At the HSE06 level, rhombohedral BiSbTeSe2 (No. 160) shows a theoretical bandgap energy of 0.73 eV. In the lab, BiSbTeSe2 (alloy, R-3m) shows a band gap of 0.16 eV (300 K, onset of infrared transmittance).

According to r²SCAN, cubic HgMg31O32 (No. 221) (non-spin-polarized) has a theoretical bandgap energy of 3.93 eV.

At the HSE06 level, cubic Al3Ga2LiO8 (No. 212) shows a theoretical bandgap energy of 5.92 eV.

According to HSE06, monoclinic Ga2Te3 (No. 9) has a theoretical bandgap energy of 1.35 eV. In the lab, Ga2Te3 (defect zincblende, F-43m) shows a band gap of 1.35 eV.

According to HSE06, Ca3Si2O7 (P21/c) has a theoretical bandgap energy of 6.17 eV.

At the DD-r2SCANH with spin-orbit coupling level, InGaAs2 (I-42d) shows a theoretical bandgap energy of 0.66 eV. When Ga0.5In0.5As (alloy, F-43m) is measured, the band gap is 0.81 eV.

At the HSE06+D3 level, trigonal In11Si12AsSe36 (No. 150) shows a theoretical bandgap energy of 1.55 eV.

According to HSE06, Mg2TiO4 (P4122) has a theoretical bandgap energy of 5.24 eV.